Calculated properties

Formula & Space group & Case & Theory & Remark & Calculated band gap [eV] & observed \\
\hline
LaPdGeN & P4/nmm & - & vdW-DF-cx & - & 0.00 & - \\
AgSbSe & Pnma & (010) surface, 8.6 Å film & MS-B86bl & - & 0.00 & - \\
Sc$_{3}$Ir$_{2}$Sn & P4/mmm, #123 & (101) facet, 9.0 Å thick film & vdW-DF3-opt2 & - & 0.00 & - \\
GdCoSi$_{3}$ & Fmm2, #42 & - & hybrid DFT (HSE06) & - & 0.00 & - \\
ScGa$_{2}$AlO$_{6}$ & C2/c, #15 & - & DFT (PBEsol) & - & 3.11 & - \\
Ni3Sn-type Ni$_{3}$In & - & (10$\bar{1}$0) facet, 4.6 Å thick film & hybrid DFT (HSE06) & - & 0.00 & bulk Ni3In (P63/mmc): band gap = 0 eV (a metal, no gap) \\
Co$_{2}$ZrSi$_{2}$ & I4/mmm, #139 & - & DFT (PBEsol) & - & 0.00 & - \\
Al3In9P2Sb10 & Cm & - & N12-SX & - & 0.72 & - \\
NaGeSb & P6$_{3}$mc, #186 & (10$\bar{1}$0) facet, 13.9 Å thick film & DFT (PBEsol) & - & 0.00 & - \\
VPtSe₃Te & Pm & isolated sheet, 1-layer slab & HSE06+D3(BJ) & doubtful & 0.39 & - \\
PdAu$_{2}$ & R$\bar{3}$m, #166 & (11$\bar{2}$0) facet, 4.3 Å thick film & PBEsol+DMFT & - & 0.00 & - \\
VAgAl$_{2}$ & P4/mmm, #123 & - & WC & - & 0.00 & - \\
ZnAl$_{3}$ & C2/m, #12 & (010) facet, 7.0 Å thick film & hybrid DFT (HSE06) & - & 0.00 & - \\
CaHe$_{2}$ZrF$_{6}$ & Fm$\bar{3}$m, #225 & - & HSE12 & - & 9.99 & - \\
HfGeS & P4/nmm, #129 & (100) facet, 9.0 Å thick film & DFT (r2SCAN) & - & 0.00 & - \\
Cd$_{2}$OSe & Cmc2$_{1}$, #36 & (100) facet, 9.3 Å thick film & hybrid DFT (HSE06) & - & 1.56 & - \\